First-principles data

## tetragonal rutile stannic oxide, +2.4% biaxial strain in the (110) plane, other dimensions held
PBE results
remark: doubtful: it includes the strain energy of another functional's geometry
strain energy per atom: 0.347 meV per atom

## Cs2LiO4V in Cmc21, -2% biaxial strain in the (001) plane
PBEsol results
CBM effective mass: 3.49 m0

## GeNi4Si3 in R3, -2.4% biaxial strain in the (0001) plane
rVV10 results
DOS near E_F (about ±0.2 eV): 0.383 states/eV per atom

## Al4Cu3Pt in P4/mmm
PET-MAD-S 1.6 (machine-learned potential) results
remark: without LO-TO splitting
maximum zone-center phonon frequency (no LO-TO splitting): 374 cm⁻¹

## cubic lanthanum aluminum oxide
revPBE+D3(BJ) results
lowest optical-branch frequency at the BZ center (negative for an imaginary mode): 168.0 cm⁻¹

## Al4NiPtRu2 in P4/mmm
revTPSS results
remark: doubtful: it includes the strain energy of another functional's geometry
formation energy: -0.79 eV/atom

## Ge3Mo2Si5Ti2 in Amm2
optB88-vdW results
cell volume per atom: 15.0 Å³/atom

## CNTaTi in P3m1
PET-OMat-S (machine-learned potential) results
lowest optical-branch frequency at the BZ center (negative for an imaginary mode): 159.3 cm⁻¹

## rock-salt CsBr in Fm-3m, at 1 GPa
PBEsol results
cell volume per atom: 43.5 Å³/atom

## α-elemental iron, +3% biaxial strain in the (001) plane
MEAM (force field) results
cell volume per atom: 12.1 Å³/atom
expt.: unstrained Fe (Im-3m): volume = 11.64 Å³/atom (10 K, diffraction)

## YAlO3 in R-3c
PET-OMat-S (machine-learned potential) results
remark: doubtful: the cell is unstable against strain in DFT
elastic constant C44: 109.6 GPa
ν_VRH: 0.399
polycrystalline longitudinal elastic wave velocity v_l: 6.861 km s⁻¹
shear sound speed (polycrystalline): 2.816 km s⁻¹
elastic-constant Debye temperature T_D: 435.4 K
expt.: YAlO3 (perovskite structure, Pnma): longitudinal speed of sound = 8.12 km/s (polycrystal), transverse speed of sound = 4.57 km/s (polycrystal)

## H2PbCr2As2O10 in C2/m
PET-OMat-S (machine-learned potential) results
lowest optical-branch frequency at the BZ center (negative for an imaginary mode): 50.85 cm⁻¹

## Be3ZnO4 in Amm2, +2.25% uniaxial strain along [010]
r2SCAN results
hole effective mass (harmonic mean over directions): 1.367 m0

## O8Ti3V in P-4m2, +1.5% uniaxial strain along [001]
PBE results
cell volume per atom: 11.6 Å³/atom

## WMoS2Se2 in P3m1
LDA results
remark: doubtful: it includes the strain energy of another functional's geometry
formation energy: -0.86 eV/atom

## CoFe2Mn in R3m, -1.5% biaxial strain in the (0001) plane, other dimensions held
PBE results
remark: doubtful
magnetic moment: 0.87 μ_B/atom